TiTaC2 (space group R-3m); PET-OMAD-S (machine-learned potential); volume per atom: 10.4 A^3/atom
RbO4Cl (space group Cmcm); MACE-MPA-0 (machine-learned potential); volume per atom: 20.6 A^3/atom [experimental value: RbO4Cl (Pnma): volume = 16.82 Å³/atom (diffraction)]
WTi2VO8 (space group Cmm2); r2SCAN+rVV10; computed band gap Eg: 0.00 eV
B2 ScAg (space group Pm-3m); PET-OMAD-S (machine-learned potential); bulk modulus: 86 GPa
antiperovskite Co3InN, uniaxial strain ε = -1% along [111]; RPBE; DOS near EF (about ±0.2 eV): 0.558 states/eV per atom; spin polarization near the Fermi level: -45.73 %; largest atomic spin magnetic moment: 1.004 μB; strain-induced change in total energy: 0.868 meV per atom; σ_uniaxial (tensile > 0): -2.303 GPa
HfTi3O8 (space group P2/m), (100) plane strained biaxially by -0.5%; SevenNet-0+D3(BJ) (machine-learned potential); strain-induced change in total energy: 0.450 meV per atom; average in-plane normal stress (+ tensile, − compressive): -1.312 GPa
BC8 silicon; DFT-PBEsol; calculated density: 2.588 g/cm3; average nearest-neighbor distance: 2.337 Å; length of lattice vector a: 6.606 Å; shortest Si–X distance (X any atom): 2.337 Å [experimental value: density = 2.559 g/cm³ (Si-III (gamma), cubic, metastable, after pressure release), a = 6.62 Å (Si (III), bcc, metastable at atmospheric pressure, recovered after decompression)]
Nb5Sn3 (space group I4/mcm); DFT-PBE; formation energy: -0.06 eV/atom
Co2NiSn6 (space group P-3m1); PET-OMat-S (machine-learned potential); single-crystal elastic constant C44: 39.63 GPa
spinel cobalt(II,III) oxide, (001) plane strained biaxially by -3%; DFT-PBE; computed minimum direct energy gap: 0.222 eV
ZrVN2 (space group Pmmm), +2.25% shear strain between [001] and [010]; SevenNet-0 (machine-learned potential); strain-induced change in total energy: 0.754 meV per atom; τ_shear: 0.997 GPa
FeNi3B2 (space group Fmm2), (100) plane strained biaxially by +0.75%; DFT-PBE; length of lattice vector a: 4.193 Å; lattice parameter b: 7.179 Å; lattice parameter c: 7.123 Å; calculated density: 7.854 g/cm3; average nearest-neighbor distance: 2.134 Å; distance from boron to the closest atom in its first coordination shell: 2.097 Å